Compound & Symmetry & System & Method & Theoretical smallest direct gap [eV] & observed \\
\hline
zinc-blende AlAs & F-43m & - & HSE06@PBE & 2.773 & smallest direct gap 2.95 eV (cubic) \\
Al2PAs & P-4m2 & +4.5% biaxial strain in the (001) plane & DFT (PBEsol) & 0.917 & - \\
rocksalt PbSe & - & (001)-plane biaxial strain: -1.6% & HSEsol & 0.497 & unstrained PbSe (rocksalt, Fm-3m): smallest direct gap 0.29 eV (300 K) \\
rocksalt MgS & Fm-3m, no. 225 & under uniaxial strain of +3% in the [110] direction & GW (G0W0@PBEsol) & 4.820 & - \\
zincblende CdTe & - & (001)-plane biaxial strain: +3.6% & GW (G0W0@PBE) & 1.160 & unstrained CdTe (zincblende, F-43m): band gap 1.49 eV (298 K, direct) \\
LiAsF6 & R-3, no. 148 & - & HSE06@PBE & 8.222 & - \\
antifluorite Na2Se & - & under 0.5 GPa pressure & GW (G0W0@PBE) & 3.717 & - \\
KAuF6 & R-3m, no. 166 & - & HSE06@PBE & 4.488 & - \\
zincblende InP & - & under uniaxial strain of -1% in the [111] direction & DFT-LDA & 0.681 & unstrained InP (sphalerite, F-43m): band gap 1.35 eV (at Γ) \\
CdZnSSe & P3m1, no. 156 & - & HSE06@PBE & 2.191 & Cd0.5Zn0.5S0.5Se0.5 (wurtzite, P63mc): band gap 2.43 eV (film, 300 K, optical transmission) \\
hexagonal GaN & - & (0001) in-plane biaxial strain of +1.5%, no out-of-plane cell relaxation & HSE06@PBE & 2.953 & unstrained GaN (P63mc): band gap 3.4 eV (bulk) \\
rutile GeO2 & P42/mnm & at 4 GPa & DFT (PBE) & 1.358 & GeO2 (rutile, P42/mnm) at ambient pressure: band gap 4.68 eV (10 K, optical absorption) \\
orthorhombic FeS2 & - & under 5 GPa pressure & GW (G0W0@LDA) & 1.200 & - \\
zincblende GaAs & F-43m, no. 216 & (001)-plane biaxial strain: -1% & GW (G0W0@PBE) & 1.400 & unstrained GaAs (zincblende, F-43m): band gap 1.43 eV \\
zinc-blende CdS & F-43m & - & GW (G0W0@PBE) & 1.928 & band gap 2.42 eV (sphalerite, 298 K) \\
vacancy-ordered double perovskite Cs2TiCl6 & - & (001)-plane biaxial strain: +0.8% & GLLB-SC & 3.989 & - \\